1T-PtSe2: theory against experiment

Volume: calculated: PET-OMAD-S (machine-learned potential) 19.81 Å³/atom; optB86b-vdW 20.59 Å³/atom; SCAN+rVV10 21.38 Å³/atom; vdW-DF2 25.01 Å³/atom; PBE+D3(BJ) 19.77 Å³/atom; r²SCAN+rVV10 21.16 Å³/atom; vdW-DF-cx 20.79 Å³/atom; r²SCAN+D4 21.56 Å³/atom; vdW-DF-C09 20.32 Å³/atom; DFT-PBEsol 19.8 Å³/atom; HSE06+D3 19.04 Å³/atom; rev-vdW-DF2 20.58 Å³/atom; DFT (LDA) 19.19 Å³/atom; r²SCAN+rVV10+SOC 21.26 Å³/atom | lab: 20.18 Å³/atom (diffraction)
Lattice thermal conductivity at 300 K: calculated: r²SCAN+rVV10 37 W/(m K) | lab: 38.9 W/(m K) (thermal conductivity, in the basal plane, 42 nm thick flake, from Eg mode, optothermal Raman); 39.3 W/(m K) (thermal conductivity, in the basal plane, 119 nm thick flake, from Eg mode, optothermal Raman)
Plasma energy: calculated: PBE+D3(BJ) 2.932 eV; r²SCAN, from the optical spectrum 1.97 eV; DFT (LDA) 3.106 eV; r²SCAN+rVV10 0.95 eV | lab: 1.09 eV (in the basal plane, at 10 K, from infrared reflectivity, on a single crystal)